Calculated properties

AcOH in R-3m by MS0 -> volume 17.4 Å³/atom
Pt<sub>4</sub>NiPd<sub>3</sub>Si<sub>4</sub> in I-42m, No. 121 by AM05 (remark: doubtful: it includes the strain energy of another functional's geometry) -> formation energy -0.67 eV/atom
PtTiCu<sub>2</sub> in Cmmm, No. 65 by HSE06 -> calculated band gap 0.00 eV
monoclinic Cu2GeS3 in Cc by HSE06 -> calculated smallest direct gap 1.346 eV [experimental value: band gap = 1.65 eV (powder, 295 K, quantum-efficiency edge)]
Mg2CdHgSe4 in Pm by PBEsol (remark: doubtful) -> mean electronic relative permittivity 6.530, long-wavelength refractive index (mean over directions) 2.555
CaPt<sub>4</sub>Ag in F-43m, No. 216 by PET-MAD-S 1.6 (machine-learned potential) -> longitudinal speed of sound in a polycrystal 4.162 km/s, transverse speed of sound in a polycrystal 2.297 km/s, elastic Debye temperature 291.6 K
Ni3In2Bi in P6/mmm by HSE06 -> bulk modulus 111 GPa
LaPtAsO<sub>6</sub> in P312, No. 149 by PBEsol (remark: without LO-TO splitting) -> highest zone-center phonon 700 cm-1
NaMgAgF6 in P312 by PBEsol (remark: doubtful: the cells may be in different spin or electronic states, so their differences needn't come from the stated change; without LO-TO splitting) -> highest zone-center phonon 435 cm-1
Co<sub>2</sub>Pt<sub>8</sub>ZnCd in I4/mmm, No. 139 by PBEsol+SOC -> magnetic moment 0.43 μB/atom
La<sub>3</sub>InS in Pm-3m, No. 221 by PBEsol -> formation energy -0.96 eV/atom
Ca<sub>2</sub>ZnO<sub>2</sub>Br<sub>2</sub> in C2/m, No. 12 by HSE06 -> formation energy -2.26 eV/atom
In<sub>2</sub>GaAlSb<sub>4</sub> in Pmm2, No. 25 by TASK -> calculated band gap 0.78 eV
AgCuGa<sub>2</sub> in I4/mmm, No. 139 by PBEsol -> resistivity times mean free path, ρλ (along c) 8.199 10⁻¹⁶ Ω m²
CaMgZn<sub>2</sub>Ga in I-4m2, No. 119 by PET-MAD-S 1.6 (machine-learned potential) -> formation energy -0.32 eV/atom
ZrSSe in P63mc by LDA -> volume 22.6 Å³/atom
IrRu<sub>3</sub> in Pmmm, No. 47 by AM05 -> formation energy 0.03 eV/atom
Cu<sub>2</sub>PtAl<sub>3</sub> in Cmmm, No. 65 by PBEsol -> density of states within about 0.2 eV of the Fermi level 0.267 states/eV per atom, shear modulus (Hill average) 52.04 GPa, Young's modulus (Hill average) 140.0 GPa, Poisson's ratio (Hill average) 0.345, longitudinal speed of sound in a polycrystal 5.162 km/s, transverse speed of sound in a polycrystal 2.510 km/s
Li<sub>2</sub>GeTe<sub>3</sub> in Imm2, No. 44 by MS-B86bl (remark: doubtful: it includes the strain energy of another functional's geometry) -> formation energy -0.54 eV/atom
Si5GeP8 in R-3m by WC -> volume 17.5 Å³/atom
Sc2InAlN4 in C2/m by PBEsol -> transverse speed of sound in a polycrystal 4.840 km/s, elastic Debye temperature 722.1 K
RbCd<sub>2</sub>BO<sub>3</sub>Br<sub>2</sub> in R32, No. 155 by SevenNet-l3i5 (machine-learned potential) (remark: without LO-TO splitting) -> highest zone-center phonon 1174 cm-1
Ti<sub>4</sub>V<sub>2</sub>CN<sub>5</sub> in P3m1, No. 156 by PBEsol -> elastic constant C33 669.0 GPa, elastic constant C44 115.8 GPa, Poisson's ratio (Hill average) 0.267, longitudinal speed of sound in a polycrystal 9.562 km/s, transverse speed of sound in a polycrystal 5.395 km/s, elastic Debye temperature 857.0 K
Pb<sub>4</sub>HgSSe<sub>4</sub> in R3m, No. 160 by PBEsol -> calculated band gap 0.51 eV
CdZn<sub>2</sub>STe<sub>2</sub> in C222, No. 21 by HSE06 -> lowest optical phonon at the zone centre (negative if imaginary) 27.67 cm⁻¹
Cd<sub>2</sub>Zn<sub>3</sub>Se<sub>5</sub> in R3m, No. 160 by r2SCAN -> calculated smallest direct gap 1.240 eV
Ti<sub>3</sub>Zr in P-6m2, No. 187, in the Sc<sub>3</sub>Zr lattice by PBEsol -> mean distance to the nearest neighbour 3.087 Å, mean distance from the Ti site to its 12 nearest neighbours 3.184 Å
SrCaCdTeO<sub>6</sub> in Cm, No. 8, in the SrCaMgTeO<sub>6</sub> lattice by PBEsol (remark: without LO-TO splitting) -> highest zone-center phonon 786 cm-1
SiP in R-3m, at 3 GPa by rev-vdW-DF2 -> volume 19.1 Å³/atom [experimental value: SiP (Cmc21) at ambient pressure: volume = 20.64 Å³/atom (293 K, diffraction)]
TiCu2 in P6/mmm by SOGGA11 -> lowest optical phonon at the zone centre (negative if imaginary) 60.54 cm⁻¹
Li<sub>4</sub>ZnN<sub>2</sub> in R-3m, No. 166 by PBEsol -> volume 10.1 Å³/atom
RuAl<sub>5</sub> in P-3m1, No. 164 by r2SCAN -> resistivity at 300 K 5.4 μΩ cm